Simulation summary

At the hybrid DFT (HSE06) level, YPtSn (space group F-43m, #216) shows a V/N of 24.1 Å³/atom.

At the MACE-MPA-0 (machine-learned potential) level, PdNiSn (space group P4/nmm, #129) shows a V/N of 16.3 Å³/atom.

At the DFT (r2SCAN) level, Sn2GeSi5 (space group P1) shows a V/N of 23.8 Å³/atom.

At the DFT-PBEsol level, IrRu7 (space group Fm-3m, #225) shows a V/N of 13.4 Å³/atom.

At the optB88-vdW level, Ta2MoO8 (space group Cmm2, #35) (at 10 GPa) shows a V/N of 13.3 Å³/atom.

According to rVV10, C4Cl3CoO4Ge (space group R3, #146) (at 2 GPa) has a V/N of 17.0 Å³/atom.

At the DFT (LDA) level, LaYNi4Ga2 (space group P-6m2) (+2.4% biaxial strain in the (0001) plane) shows a V/N of 16.6 Å³/atom.

According to DFT-PBEsol, NpSi2 (space group C2/c) has a V/N of 17.6 Å³/atom.

At the DFT-PBEsol level, CuAgAl2Te4 (space group P1, #1) shows a V/N of 28.6 Å³/atom.

At the rev-vdW-DF2 level, MoMnTe4 (space group P-3m1, #164) shows a V/N of 25.4 Å³/atom.

At the DFT-PBEsol level, L12 FePd3 (space group Pm-3m) (at 5 GPa) shows a V/N of 13.7 Å³/atom.

According to HSE12s, YRu3B2 (space group P6/mmm, #191) has a V/N of 12.8 Å³/atom. Measurements on YRu3B2 (P6/mmm) find a volume of 13.13 Å³/atom (diffraction).

At the PET-OMAD-S (machine-learned potential) level, In4Se3 (space group R-3m, #166) shows a V/N of 25.3 Å³/atom.

According to DFT-PBEsol, W6Si3C2N (space group P2, #3) (biaxial ε_∥ = -0.5%, (001) plane) has a V/N of 12.7 Å³/atom.

At the PET-OMat-S (machine-learned potential) level, WIrCo2 (space group Cmcm, #63) (biaxial ε_∥ = +0.8%, (010) plane) shows a V/N of 12.8 Å³/atom.

According to DFT-PBEsol, HfZrB (space group P2/m) (-0.8% biaxial strain in the (001) plane) has a V/N of 16.0 Å³/atom.

At the DFT-PBEsol level, Np (space group P4/nmm, #129) (biaxial ε_∥ = +3%, (001) plane) shows a V/N of 18.1 Å³/atom. Experiment gives unstrained Np (Pnma) a volume of 19.22 Å³/atom (diffraction).

According to MACE-MPA-0 (machine-learned potential), ordered Sn1.5Si1.5C (space group P3m1, #156) has a V/N of 18.5 Å³/atom.

At the DFT-PBEsol level, LiVTe2 (space group P3m1, #156) shows a V/N of 21.1 Å³/atom.

According to CHGNet 0.3.0 (machine-learned potential), Cu4O3 (space group I41/amd) has a V/N of 12.3 Å³/atom. When it is measured, the volume is 12.09 Å³/atom (diffraction).

According to rev-vdW-DF2, rhombohedral graphite (C) (space group R-3m, #166) (-1.2% [1-100] uniaxial strain) (remark: doubtful: the cells may differ in a second way, such as a distortion that only some of them made, so their differences needn't come from the stated change) has a V/N of 8.7 Å³/atom. In the lab, unstrained C (R-3m) shows a volume of 8.74 Å³/atom (diffraction).

According to DFT (r2SCAN), W2RuPd2Si4 (space group P3m1, #156) has a V/N of 16.4 Å³/atom.

At the MACE-MPA-0 (machine-learned potential) level, NiAg2CuIn2 (space group P3m1, #156) (biaxial ε_∥ = -4.5%, (0001) plane) shows a V/N of 16.6 Å³/atom.

At the PET-OMAD-S+D3(BJ) (machine-learned potential) level, Mg2SnSe4 (space group Fd-3m, #227) (biaxial ε_∥ = +1.6%, (001) plane) shows a V/N of 23.9 Å³/atom.